Computed values

Compound  Symmetry  Method  Shear modulus [GPa]  Young modulus [GPa]  expt.
MoN  P-6m2  DFT (r2SCAN)  207.9  525  MoN (P63mc): shear modulus = 190 GPa (ultrasonic sound velocities)
K6Mg5C8O24  No. 148  r2SCAN+rVV10  28  76  -
alpha-CdSO4  Pmn21  DFT (r2SCAN)  29  77  -
PbBa2  No. 62  r2SCAN+rVV10  11  28  -
Al3RhMn6  No. 166  DFT (r2SCAN)  46  121  -
CoReP  No. 62  DFT (r2SCAN)  136  353  -
BiPbPt2  No. 187  DFT (r2SCAN)  33  91  -
NaAlB2O5  Cc  DFT (r2SCAN)  15  40  -
PbZrO3  R3c  DFT (r2SCAN)  55  135  -
Ga3Rh2Ni4Ta3  No. 139  DFT (r2SCAN)  69  189  -
FePS  No. 14  DFT (r2SCAN)  141.5  329  -
Ga5Ni8Zr3  No. 221  DFT (PBE)  44.5  122  -